Computed values

| formula | space group | system | functional | remark | result | measured |
|---|---|---|---|---|---|---|
| cubic perovskite BaNbO3 | - | - | r2SCAN+rVV10 | - | energy of formation -3.19 eV per atom | - |
| Sr4SnTe5 | R-3m | - | r2SCAN+rVV10 | - | density 5.09 g/cm³; energy above competing phases 26 meV/atom; cohesive energy 4.04 eV/atom | - |
| Sn4As3Se | No. 139 | (101) surface plane | DFT (PBEsol) | - | surface energy 0.48 J/m² | - |
| LiNb(BO3)2 | No. 148 | - | r2SCANh | - | calculated band gap 4.72 eV | - |
| Ba4In2Se5 | No. 166 | - | r2SCAN meta-GGA | - | energy of formation -1.83 eV per atom | - |
| Sc2TiN3 | No. 12 | - | r2SCAN meta-GGA | - | density 4.66 g/cm³; energy above competing phases 5 meV/atom; states at Fermi level 0.24 per eV per atom | - |
| Sc2PdPtBiSb | No. 24 | temperature: 300, grain: 50 | Boltzmann equation in PET-MAD, on a structure that the potential relaxed and DFT didn't | - | share of the lattice thermal conductivity that is tunnelling between modes at 300 K by the Boltzmann equation in a learned potential 0.84 %; share of the heat-carrying phonons' scattering that is by four-phonon collisions at 300 K by the Boltzmann equation in a learned potential 5.2 %; free path beyond which half of the heat is carried at 300 K by the Boltzmann equation in a learned potential 140.7 nm; lattice thermal conductivity along a at 300 K by the Boltzmann equation in a learned potential 8.93 W/(m K); lattice thermal conductivity along b at 300 K by the Boltzmann equation in a learned potential 8.47 W/(m K); lattice thermal conductivity along c at 300 K by the Boltzmann equation in a learned potential 7.60 W/(m K) | - |
| Sc2MgB6 | No. 51 | - | r2SCAN meta-GGA | - | density 3.34 g/cm³; energy above competing phases 4 meV/atom; cohesive energy 5.88 eV/atom; states at Fermi level 0.26 per eV per atom | - |
| Ba2CuO3 | No. 12 | - | r2SCAN+U | - | bulk modulus 82 GPa | - |
| Li4ZnAlAs3 | No. 8 | - | r2SCAN meta-GGA | - | density 3.63 g/cm³; energy above competing phases -25 meV/atom; cohesive energy 2.96 eV/atom | - |
| Bi5V3O15 | No. 1 | - | r2SCAN+U | - | shear modulus 36 GPa; Young's modulus 89 GPa | - |
| vanadyl arsenate | No. 85 | - | r2SCAN+rVV10 | - | calculated band gap 2.50 eV | - |
| CaLaO(O2)F | No. 8 | - | HSE06 hybrid DFT | - | calculated band gap 5.22 eV | - |
| anatase (titanium(IV) oxide) | - | - | r2SCAN meta-GGA | without LO-TO splitting | top optical phonon 631 cm⁻¹ | highest zone-centre phonon = 639 cm⁻¹ (anatase, powder, Raman) |
| ZnCoS2 | No. 122 | - | HSE06 hybrid DFT | - | calculated least direct gap 3.34 eV | - |
| MnFeSi2 | No. 4 | (001) surface plane | r2SCAN meta-GGA | - | surface energy 1.89 J/m² | - |